DFT results

1. (100)-oriented orthorhombic perovskite NaOsO₃ surface, film 5.4 angstroms in thickness: r²SCAN+rVV10 N(E) within ~0.4 eV of E_F 0.592 states/eV per atom
2. Cu3TaSe2Te2 (Cmm2), Zn substituting for Cu (site 2 of 2), 1 in 12: r²SCAN substitutional energy 0.91 eV
3. ZrTiAg (P4/nmm), (101) surface, 9.7 Å film: HSE06 N(E) within ~0.2 eV of E_F 0.756 states/eV per atom
4. In₃Al₄P₄Sb₃ (R3m), neutral aluminum vacancy (V_{Al}) (site 2 of 4), 42-atom cell, chemical potentials of the pure elements: HSE06 (remark: doubtful: it includes the strain energy of another functional's geometry) formation energy E_f 1.50 eV
5. Co-Al compound Co₅Al (P6̄2m), neutral cobalt vacancy (V_{Co}) (next to 2 Al and 10 Co), cell size N_atoms = 36: PBEsol N(E) within ~0.4 eV of E_F 1.152 states/eV per atom, spin polarization P close to the Fermi level -54.15 %, M_tot per cell 39.33 μB, highest spin magnetic moment among all atomic sites 1.534 μB
6. barium zinc antimonide (BaZn₂Sb₂) (Pnma), (010) facet, film 9.0 angstroms in thickness: LDA electron affinity χ 2.86 eV
7. magnesium yttrium aluminum germanide (MgYAlGe₂) (P3m1), copper dopant on a germanium site (Cu_{Ge}) (next to 1 Al, 3 Mg and 3 Y), 1-in-12 replacement: r²SCAN length of lattice vector a 4.228 Å, lattice parameter c 6.988 Å, mean dopant-site bond length (CN = 7) 2.726 Å, volume change per atom -0.526 %
8. NiRhF6 (R-3): LDA N(E) within ~0.2 eV of E_F 0.891 states/eV per atom, spin polarization P close to the Fermi level 24.72 %, highest spin magnetic moment among all atomic sites 1.206 μB
9. Li₃Tl₁₂S₂F₁₃ (P1), large pair separation: r²SCAN (remark: doubtful: the cells may differ in a second way, such as a distortion that only some of them made, so their differences needn't come from the stated change) E(pair) − E(isolated defects) -3.159 eV
10. BaSrGe4Sb4 (P2/m): PBEsol average volume per atom 28.3 Å3/atom
11. platinum telluride (Pt₃Te₈) (R3̄), (0001) facet, film 3.6 angstroms in thickness: LDA (remark: doubtful) N(E) within ~0.2 eV of E_F 0.405 states/eV per atom
12. Mn-Al compound MnAl₆ (Cmcm): r²SCAN length of lattice vector a 7.464 Å, b-axis lattice constant 6.390 Å, lattice parameter c 8.751 Å, density 3.450 g/cm3, average nearest-neighbor distance ⟨d_NN⟩ 2.479 Å, mean nearest-neighbour (NN) distance of aluminum for a coordination number of 11 2.758 Å [observed: a = 7.552, b = 6.498, c = 8.87 Å (on the paper's own axes), density 3.31 g/cm³ (X-ray density, X-ray diffraction)]
13. Ag₂VPO₆ (C2/m): r²SCAN (remark: doubtful: it includes the strain energy of another functional's geometry) enthalpy of formation -1.85 eV per atom
14. Ag-In-Sn compound AgInSn₃ (C2/m), (001) facet, film 11.6 angstroms in thickness: LDA (remark: doubtful: it includes the strain energy of another functional's geometry) surface energy σ 0.49 J/m2
15. V-W-Fe compound VWFe₂ (P4/mmm), (110) facet, film 5.8 angstroms in thickness: PBEsol average nearest-neighbor distance ⟨d_NN⟩ 2.413 Å, film thickness (nucleus to nucleus) 4.139 Å, min. internuclear distance 2.328 Å
16. (100)-oriented Ga₂AsSb surface (Pmn2₁), film 6.2 angstroms in thickness: HSE06 theoretical E_g 0.67 eV [observed: bulk GaAs0.5Sb0.5 (alloy, F-43m): band gap 0.81 eV]
17. (001)-oriented Li₄SeO₅ surface (C2/c), film 7.8 angstroms in thickness: HSE12s theoretical E_g 5.29 eV
18. Cr-Ir-Rh compound CrIr₂Rh (I4/mmm), (100) facet, film 5.7 angstroms in thickness: PBEsol N(E) within ~0.2 eV of E_F 1.348 states/eV per atom, spin polarization P close to the Fermi level 10.74 %, highest spin magnetic moment among all atomic sites 2.583 μB
19. barium iridium nickel oxide (Ba₂IrNiO₆) (Fm3̄m), copper dopant on a nickel site (Cu_{Ni}), 1-in-4 replacement: r²SCAN substitutional energy 1.29 eV
20. La-Pt-Ga compound La₂PtGa (P2₁/m), (010) facet, film 10.8 angstroms in thickness: SG4 work function 2.97 eV
21. Ti-Ru compound TiRu, thin (110)-oriented layer, thickness ≈ 9 Å, Ta substituted for the outermost Ti: PBEsol N(E) within ~0.2 eV of E_F 0.575 states/eV per atom
22. Ag₂SiAs₂ (I4̄2d): HSE06 theoretical lowest direct bandgap 0.637 eV, hole effective mass (harmonic mean over directions) 0.138 mₑ
23. KNaPdSe2 (Cmc21), Ag substituting for Pd, 1 in 6: mTASK M_tot per cell 1 μB, highest spin magnetic moment among all atomic sites 0.196 μB
24. lanthanum copper silicide (La₂Cu₃Si) (P6₃/mmc), (101̄0) facet, film 4.8 angstroms in thickness: PBEsol surface energy σ 1.12 J/m2
25. zirconium tin sulfide (ZrSnS₄) (C2/c), 2D form, N = 2 layers: LDA effective mass of electrons 0.55 mₑ
26. Pt-Cu-Zn compound PtCu₅Zn₆ (Immm), neutral copper vacancy (V_{Cu}) (site 3 of 3), cell size N_atoms = 36: HSE06 N(E) within ~0.4 eV of E_F 0.229 states/eV per atom
27. antifluorite magnesium silicide, indium dopant on a magnesium site (In_{Mg}), 1-in-16 replacement: LAK (remark: doubtful) substitutional energy 1.01 eV
28. In₇As₅Sb₂ (Cm): r²SCAN length of lattice vector a 7.642 Å, b-axis lattice constant 4.412 Å, lattice parameter c 25.36 Å
29. cesium barium thorium sulfide (Cs₂BaThS₄) (P2/m), arsenic dopant on a sulfur site (As_{S}) (next to 1 Th), dopant: As, 6.25%: r²SCANh theoretical energy of the lowest unoccupied state relative to the highest occupied state 1.296 eV, M_tot per cell 1 μB, highest spin magnetic moment among all atomic sites 0.603 μB
30. Sc-Ni-Zn compound Sc₆NiZn₅ (Cmmm), neutral antisite zinc on the scandium sublattice (Zn_{Sc}) (next to 1 Ni, 6 Sc and 7 Zn), cell size N_atoms = 36: r²SCAN N(E) within ~0.4 eV of E_F 0.654 states/eV per atom
31. trirutile-type nickel tantalate, titanium dopant on a nickel site (Ti_{Ni}), 1-in-4 replacement: PBEsol (remark: doubtful: the moment doesn't fit the electron count, so bands are partly filled on this k-mesh) M_tot per cell 4.856 μB, highest spin magnetic moment among all atomic sites 1.346 μB
32. scandium gallium germanide (Sc₃Ga₄Ge₂) (P6̄2m), (101̄0) facet, film 17.8 angstroms in thickness: LDA work function 3.72 eV